We ran DFT (PBE) on a 2D form of BiSbI6 (-1% uniaxial strain along a shortest lattice vector) and found that its CBM depth below vacuum is 4.01 eV.
When hexagonal diamond silicon (space group P63/mmc, no. 194) is calculated with SCC-DFTB (tight binding), the polycrystalline longitudinal elastic wave velocity vl is 8.876 km s⁻¹, the speed of sound (shear waves, polycrystal) is 5.197 km s⁻¹ and the Debye temperature from elastic constants is 628.2 K. When Si (Fd-3m) is measured, the longitudinal speed of sound is 8.929 km/s (298 K, quasi-isotropic), the transverse speed of sound is 5.39 km/s (single crystal) and the Debye temperature is 645 K (single crystal, 280 K).
We ran DFT (PBEsol) on NbHfO4 (space group Cmmm, no. 65) (remark: doubtful: it includes the strain energy of another functional's geometry) and found that its formation energy is -2.99 eV/atom.
When hcp molybdenum is calculated with DFT (PBEsol), the V/N is 15.6 Å³/atom. When Mo (Im-3m) is measured, the volume is 15.59 Å³/atom (diffraction).